Compound, Symmetry, Theory, Theoretical bandgap energy [eV], lab value
SnZrBa2O6, No. 225, HSE06@PBE, 6.1, "BaZr0.5Sn0.5O3 (alloy, Pm-3m): band gap 4.2 eV (UV-vis diffuse reflectance at room temperature)"